Task: estimate the evGW@r2SCAN result for YInSe3 in P3m1.
Answer: calculated width of the largest electronic gap close to EF 1.718 eV and calculated electronic gap between occupied and empty levels 1.718 eV

Q: What does DD-RSH-CAM give for TiO2(B) in C2/m?
A: The calculated width of the largest electronic gap close to EF is 5.600 eV and the calculated electronic gap between occupied and empty levels is 5.600 eV.
When it is measured, the band gap is 3.0 eV (TiO2 (B), n-type).

Q: What does DFT-HSE06 give for a neutral missing Nb atom (v(Nb)) in BiNbO4 in I4_1/a (24-atom supercell) (remark: doubtful: a hybrid seldom loses a moment, so this one has probably kept a false state from its start)?
A: The calculated width of the largest electronic gap close to EF is 1.398 eV, the calculated electronic gap between occupied and empty levels is 0.000 eV, the net spin magnetisation per cell is 0.000 μB and the largest on-site spin moment is 0.000 μB.
In the lab, undoped BiNbO4 (phase not stated) shows a band gap of 2.6 eV.

Q: What does DFT-HSE06 give for Rb2NaAlH6 in Fm-3m?
A: The calculated width of the largest electronic gap close to EF is 3.287 eV and the calculated electronic gap between occupied and empty levels is 3.287 eV.

Q: What does DD-PBE0 give for Rb2ThCl2I4 in C2/m?
A: The calculated width of the largest electronic gap close to EF is 5.414 eV and the calculated electronic gap between occupied and empty levels is 5.414 eV.

Q: What does DFT-HSE06 give for S substituting for Se (S(Se)) in Rb2SeCl6 in Fm-3m (site fraction 1/4)?
A: The calculated width of the largest electronic gap close to EF is 3.044 eV and the calculated electronic gap between occupied and empty levels is 3.044 eV.

Task: estimate the DFT (LDA) result for a neutral missing Ga atom (v(Ga)) (5-fold site) in Sc3In3Ga2N8 in Cm (48-atom supercell) (remark: doubtful: the moment doesn't fit the electron count, so bands are partly filled on this k-mesh).
Answer: calculated width of the largest electronic gap close to EF 1.388 eV and calculated electronic gap between occupied and empty levels 0.000 eV

Q: What does DFT-HSE06 give for a neutral Ga-on-As antisite (Ga(As)) (site 2 of 4) in InGa4NAs4 in Cm (30-atom supercell)?
A: The calculated width of the largest electronic gap close to EF is 0.431 eV and the calculated electronic gap between occupied and empty levels is 0.431 eV.

Task: estimate the TASK result for post-perovskite MgGeO3.
Answer: calculated width of the largest electronic gap close to EF 4.749 eV and calculated electronic gap between occupied and empty levels 4.749 eV
Experiment gives MgGeO3 (Pbca) an optical gap of 5.68 eV (polycrystal, 295 K, diffuse reflectance).

Task: estimate the DFT-HSE06 result for a neutral missing Mg atom (v(Mg)) in MgHgSeTe in Pmm2 (32-atom supercell).
Answer: calculated width of the largest electronic gap close to EF 1.157 eV and calculated electronic gap between occupied and empty levels 0.000 eV

Q: What does r2SCAN+rVV10 give for Na substituting for Mo (Na(Mo)) (site 2 of 2) in α-NiMoO4 (site fraction 1/4)?
A: The calculated width of the largest electronic gap close to EF is 0.554 eV and the calculated electronic gap between occupied and empty levels is 0.554 eV.
Measurements on undoped NiMoO4 (C2/m) find an optical gap of 2.81 eV (powder, UV-Vis diffuse reflectance).

Q: What does DFT-PBEsol give for Os substituting for Ru (Os(Ru)) in Ta2RuNiSn2 in I-42d (site fraction 1/4) (remark: doubtful: it relaxed to a cell whose proportions differ from the given one's by over 8%)?
A: The calculated width of the largest electronic gap close to EF is 0.286 eV and the calculated electronic gap between occupied and empty levels is 0.286 eV.